Simulation summary

HSE06 run on potassium sodium molybdenum carbide K₇Na₈MoC₁₆ (#6) finished: theoretical VBM–CBM gap = 1.9 eV
HSE06 run on La₃YO₃(O₂)₃ (#2) finished: theoretical VBM–CBM gap = 5.1 eV
HSE06 run on laurionite-type Ba(OH)I finished: theoretical VBM–CBM gap = 5.3 eV
HSE06 run on Ag₇ZnGa₇RhTe₄S₁₂ (#1) finished: theoretical VBM–CBM gap = 1.2 eV
r2SCAN run on CuSc27N26 (Fm-3m), no spin finished: theoretical VBM–CBM gap = 0.0 eV
HSE06 run on Tm₂Ge₂O₇ (#92) (remark: 4f levels left out) finished: theoretical VBM–CBM gap = 5.8 eV
r2SCANh run on Cu₁₄Hg₆CdIn₁₃BS₃₅ (#1) finished: theoretical VBM–CBM gap = 0.8 eV
r2SCAN run on manganese indium boride Mn₆In₂B (#225) finished: theoretical VBM–CBM gap = 0.0 eV
r2SCAN run on Ti-V-Tc compound TiV₂Tc₃ (#123) finished: theoretical VBM–CBM gap = 0.0 eV
HSE06 run on Ge₂Se₃ (#162) finished: theoretical VBM–CBM gap = 2.5 eV; vs experimental value: Ge2Se3 (amorphous): optical gap = 1.8 eV
HSE06+D3 run on beryllium oxide BeO (#160) finished: theoretical VBM–CBM gap = 9.4 eV; vs experimental value: BeO (wurtzite, P63mc): band gap = 10.5 eV (approximate value)
HSE06 run on magnesium gallium selenide MgGa₂Se₄ (#58) finished: theoretical VBM–CBM gap = 2.3 eV; vs experimental value: MgGa2Se4 (defect chalcopyrite-like, tetragonal, I-4): band gap = 2.96 eV (powder, 300 K, UV-Vis-NIR diffuse reflectance)